| formula | symmetry | theory | volume [Å3/atom] | experiment |
|---|---|---|---|---|
| Ba₂Pt₉Al₁₆ | Immm | r2SCAN | 17 | - |
| Cs₂CaVCl₆ | Fm3̄m | r²SCAN+U+rVV10 | 28 | - |
| BaSnNb₂O₈ | C2/m | r2SCAN | 17 | - |
| BaAuZn₂Al | I4mm | r2SCAN | 23 | - |
| MgRhPt₆ | P4/mmm | r2SCAN | 15 | - |
| In₄Br₃F | Pmn2₁ | r²SCAN+rVV10 | 29 | - |
| CaNp(PO₄)₂ | C2 | r2SCAN | 13 | - |
| RbCuH₂F₈ | C2/m | r2SCAN | 14 | - |
| C₁₆H₁₂N₂O | P1 | r²SCAN+rVV10 | 10 | - |
| SmPdSn | Pnma | r2SCAN | 23 | volume 22.48 Å³/atom (diffraction) |
| V₂Pd₅Pt₄ | P2/m | r2SCAN | 15 | - |
| AgSnCl6 | C2/m | r²SCAN+rVV10 | 25 | - |
| CeCo₂Cl₈ | C2/c | r²SCAN+U+rVV10 | 23 | - |
| NbMn₂Pd₉ | P4/mmm | r2SCAN | 15 | - |
| K₃USb₂Se₆ | C2/m | r²SCAN+rVV10 | 29 | - |
| LiBiOS | Pca2₁ | r²SCAN+rVV10 | 19 | - |